DFT results

Within HSE06@PBE, ZnMgSe2 (R3m) is found to have a calculated minimum vertical band gap of 2.634 eV.

Within PET-MAD-S 1.6 (machine-learned potential), GaBPAs (P3m1) is found to have a minimum optical phonon frequency ω_min at the Γ point (imaginary modes negative) of 117.5 cm-1.

Zr2SrBaO6 (Amm2) was studied in DFT (PBEsol), where its lattice parameter along the a axis equals 8.317 Å, its b equals 5.884 Å, its unit-cell parameter c equals 5.899 Å, its density equals 5.791 g/cm³ and its mean NN distance equals 2.211 Å.

Within GLLB-SC, GaScN2 (P3m1) is found to have a calculated minimum vertical band gap of 3.639 eV.

NbBiPb2O6 (Amm2) was studied in DFT (r2SCAN), where its harmonic average of the effective mass of holes over crystal directions equals 0.662 m0.

Within r²SCAN+D3(BJ), HfZr2S3Se3 (P3m1) (-3% uniaxial strain along [11-20]) is found to have a mean atomic volume of 23.5 Å3/atom.

RbCsSiBrI5 (Imm2) (biaxial ε∥ = +0.8%, (001) plane) was studied in GLLB-SC (remark: doubtful), where its harmonic average of the effective mass of holes over crystal directions equals 0.968 m0.

Within PBE+D3(BJ), GaBNP (P-6m2) (+2.4% strain along [11-20], no Poisson relaxation) is found to have a mean NN distance of 1.861 Å, a shortest P–neighbor distance in the first coordination shell of 1.858 Å and a maximum first-shell bond length around phosphorus of 1.875 Å.

Within DFT (r2SCAN), IrNiLi3O5 (P-1) is found to have a net magnetic moment μ of 0.00 μB per atom.

Within DFT (PBE), Zn2Mg (C2/c) is found to have a density of 5.050 g/cm³, a mean NN distance of 2.797 Å, a lattice parameter along the a axis of 8.511 Å, a b of 4.847 Å, a unit-cell parameter c of 5.839 Å and a conventional unit-cell parameter β of 122.2 deg. Experimentally, Zn2Mg (η', distorted Ni2In (B8_2) type, P21/m) has a density of 4.34 g/cm³ (density from lattice constants, precipitate in Al-Zn-Mg alloy, electron diffraction).

Within WC, tetragonal hafnium(IV) oxide is found to have a calculated minimum vertical band gap of 4.636 eV. In experiments on HfO2 (monoclinic, P21/c), the smallest direct gap is 5.61 eV (powder, 300 K, diffuse reflectance).

AlIn2AsSb2 (P3m1) ((0001) in-plane biaxial strain of +1.6%, no out-of-plane cell relaxation) was studied in DFT (PBE) (remark: doubtful), where its mean density of states in a window of roughly ±0.2 eV centred on EF equals 0.054 states/eV per atom.

Within DFT (PBEsol), NiLaBN (P4/nmm) (biaxial ε∥ = +0.8%, (110) plane) is found to have a mean density of states in a window of roughly ±0.2 eV centred on EF of 0.437 states/eV per atom, a strain-induced change in total energy of 1.371 meV per atom and an avg. in-plane stress (+ = tension) of 2.304 GPa.

Ta2LiRbO6 (Amm2) (biaxial ε∥ = -3%, (001) plane) was studied in revPBE, where its mean atomic volume equals 12.8 Å3/atom.

AlScN2 (R-3m) (under uniaxial strain of +3% in the [11-20] direction) was studied in DFT (r2SCAN), where its strain averaged over the two transverse directions equals -0.576 %.

Within PBE+SOC, a sheet of Ga2SeS (+1% biaxial strain in its plane) is found to have a CBM depth below vacuum of 4.11 eV.

Within DFT (PBEsol), NbTiBa2S6 (P-3m1) is found to have a formation energy per atom of -1.65 eV atom⁻¹.

Within DFT (PBE), zinc-blende gallium mononitride (F-43m) (biaxial ε∥ = +1.5%, (001) plane) (remark: without LO-TO splitting) is found to have a maximum zone-center phonon frequency (no LO-TO splitting) of 507 cm-1. Measurements on unstrained GaN (F-43m) find a highest zone-centre phonon of 552 cm⁻¹.

Within PET-OMat-S (machine-learned potential), MnCrP2 (P-3m1) is found to have a minimum optical phonon frequency ω_min at the Γ point (imaginary modes negative) of 211.9 cm-1.

Ni3Pt3CoPd (P-4m2) was studied in DFT (LDA), where its mean density of states in a window of roughly ±0.2 eV centred on EF equals 1.358 states/eV per atom, its spin polarisation in the vicinity of the Fermi level equals -36.74 % and its maximum spin magnetic moment on a single atom equals 1.764 μB.

Within DFT (PBEsol), VZrC2 (R-3m) is found to have a mean density of states in a window of roughly ±0.2 eV centred on EF of 0.454 states/eV per atom and an average Fermi velocity of 3.952 10⁵ m/s.

Within DFT (r2SCAN), an isolated sheet of zirconium(IV) telluride (remark: doubtful) is found to have a vacuum work function of 4.93 eV.

Within vdW-DF-cx, CuSnO2 (P4mm) (remark: doubtful: it relaxed to a cell whose proportions differ from the given one's by over 8%) is found to have a formation energy per atom of -0.90 eV atom⁻¹.

CdSnTe2 (P-6m2) was studied in DFT (LDA), where its mean density of states in a window of roughly ±0.2 eV centred on EF equals 0.260 states/eV per atom.

lanthanum sesquioxide (P-3m1) (biaxial ε∥ = -1.2%, (10-10) plane) was studied in r²SCAN+D4, where its calculated minimum vertical band gap equals 4.350 eV. Experiment gives La2O3 (C-form, Ia-3) an optical gap of 5.6 eV (film, onset of strong absorption, UV absorption edge).

NiPt2Fe (Pmmm) was studied in DFT (PBEsol), where its lattice parameter along the a axis equals 2.676 Å, its b equals 3.639 Å, its unit-cell parameter c equals 5.384 Å, its density equals 15.98 g/cm³, its mean NN distance equals 2.627 Å and its shortest Fe–neighbor distance in the first coordination shell equals 2.635 Å. Experimentally, NiPt2Fe (ferronickelplatinum, P4/mmm) has a density of 15.39 g/cm³.

ZnMgO2 (Pmc21) was studied in DFT (PBE), where its relative energy E_rel (reference: Cm ordering) equals -0.824 meV per atom.

zirconium(III) nitride (P63/mmc) (under uniaxial strain of -1% in the [1-100] direction) was studied in DFT (r2SCAN), where its mean density of states in a window of roughly ±0.2 eV centred on EF equals 0.266 states/eV per atom, its strain-induced change in total energy equals 1.783 meV per atom and its σ (uniaxial, tension positive) equals -4.508 GPa.

Within revPBE, Cu6InSn (Pmm2) (remark: doubtful: it includes the strain energy of another functional's geometry) is found to have a formation energy per atom of 0.25 eV atom⁻¹.

Hf3CoRu2B3 (Amm2) was studied in MACE-MPA-0 (machine-learned potential), where its mean atomic volume equals 12.7 Å3/atom.

Cu2IrPt (R3m) was studied in DFT (PBE), where its mean density of states in a window of roughly ±0.2 eV centred on EF equals 0.928 states/eV per atom and its average Fermi velocity equals 3.503 10⁵ m/s.

InScY2N4 (I4/mmm) (biaxial ε∥ = +2%, (110) plane) was studied in DFT (PBE) (remark: without LO-TO splitting), where its maximum zone-center phonon frequency (no LO-TO splitting) equals 455 cm-1.